Simulation summary

ZnCo$_3$Sb$_4$O$_{14}$ in #173; r²SCAN+U; shear modulus 37 GPa; Young's modulus 100 GPa
LaYIn$_4$ in #51; the RPA on formation and cohesion (on r²SCAN's orbitals) (remark: from fcc In); formation energy by the RPA -0.55 eV per atom
MnCo2B4 in Immm; r2SCAN meta-GGA; density 6.68 g/cm³; energy above competing phases 31 meV/atom; cohesive energy 5.60 eV/atom; states at Fermi level 0.30 per eV per atom
Cr$_2$SiBi in #2; r²SCAN+rVV10; energy of formation -0.1 eV/atom
ScSBr in #59; HSE06 hybrid DFT; theoretical band gap 3.1 eV
CrIr$_2$Ag in #123; r2SCAN meta-GGA; density 15.49 g/cm³; energy above competing phases 43 meV/atom; cohesive energy 5.30 eV/atom; states at Fermi level 0.62 per eV per atom
Li$_6$O$_2$(O$_2$) in #164; PET-MAD, harmonic, on a structure that the potential relaxed and DFT didn't; lowest optical phonon at Γ (negative if imaginary) by a learned potential -170 cm⁻¹; highest phonon at Γ without the LO shift by a learned potential 933 cm⁻¹; lowest phonon among the waves that double the cell (negative if imaginary) by a learned potential -170 cm⁻¹; most imaginary phonon (negative, or 0 if there is none) by a learned potential -170 cm⁻¹; top of the phonon spectrum by a learned potential 943 cm⁻¹
Pt2TeSe4 in Fd-3m; r²SCAN+rVV10; density 8.02 g/cm³; energy above competing phases 301 meV/atom; cohesive energy 3.73 eV/atom; states at Fermi level 0.80 per eV per atom
GaSn$_3$As$_5$ in #21; r²SCAN+rVV10; net moment 0.0 μB/atom
Nb5Si2 in P42/nmc; r2SCAN meta-GGA; density 7.33 g/cm³; energy above competing phases 161 meV/atom; cohesive energy 6.33 eV/atom; states at Fermi level 0.69 per eV per atom
Y3MnO6 in Ibca; r²SCAN+U (remark: the magnetic order is undecided); net moment 0.2 μB/atom
La$_2$ScNiPt$_2$C$_4$ in #6; r2SCAN meta-GGA; net moment 0.0 μB/atom
Y$_2$BC$_2$H in #62; HSE06 hybrid DFT; theoretical band gap 0.7 eV
CoTi$_2$Te$_5$ in #11; r²SCAN+rVV10; energy of formation -0.6 eV/atom
Ga$_2$HfO$_5$ in #63; r2SCAN meta-GGA; theoretical least direct gap 4.23 eV
InVO$_4$ in #62; r²SCANh; theoretical least direct gap 4.38 eV; density 5.20 g/cm³; energy above competing phases 77 meV/atom; vs lab value: InVO4 (phase not stated): density = 4.61 g/cm³ (crystalline phase)
CrMo$_2$BO$_6$ in #62; r²SCAN+U; bulk modulus 195 GPa
MgGeO$_3$ ilmenite; a fit to the RPA's screening (on r²SCAN's bands); inverse range of the screening 1.49 Å⁻¹
Zn$_2$GeO$_4$ in #122, ISPIN = 1; r²SCAN+U; volume 12 Å³/atom; vs lab value: Zn2GeO4 (R-3): volume = 13.41 Å³/atom (diffraction)
CrMoF$_7$ in #4; r²SCAN+U; largest atomic moment 2.38 μB; magnetisation 0.00 T; lead of parallel spins over the best other order -10 meV per magnetic atom
Na4Ba8IBr3O24 in Pm-3m, (111) surface; r2SCAN meta-GGA; surface energy 0.8 J/m2
Sb$_2$F$_5$ in #15; r²SCAN+rVV10; volume 17 Å³/atom
AgSc$_2$O$_2$(PO$_4$) in #33; r²SCAN+rVV10; net moment 0.0 μB/atom
Ag$_3$Mn(NO$_3$)F$_6$ in #1, (0 0 1) surface; r2SCAN meta-GGA; surface energy 0.3 J/m2
K3LiMg2Mn2Zn7P8Te in Cm; r2SCAN meta-GGA; volume 21 Å³/atom
CoO in #40; r²SCAN+U; energy of formation -1.1 eV/atom; vs lab value: CoO (Fm-3m): formation enthalpy = -1.233 eV/atom
Nb$_2$MoO$_6$ in #33; HSE06 hybrid DFT; volume 12 Å³/atom
Ba$_2$Sr(BO$_3$)$_2$ in #12; diffusion Monte Carlo on cohesion (with LDA's fixed nodes); cohesive energy by diffusion Monte Carlo 6.16 eV per atom
NiAsO$_4$ in #14; r²SCAN+U; largest atomic moment 1.07 μB; magnetisation 0.21 T; lead of parallel spins over the best other order 3 meV per magnetic atom
LiFeSeS in #24; r²SCAN+rVV10; largest atomic moment 3.43 μB; magnetisation 0.00 T; lead of parallel spins over the best other order -480 meV per magnetic atom
Ca$_8$La$_{12}$Fe$_8$AgC$_{12}$Sb$_7$ in #225; r2SCAN meta-GGA; volume 22 Å³/atom
Ta3Mo3C in P4/mmm; r2SCAN meta-GGA; energy of formation -0.3 eV/atom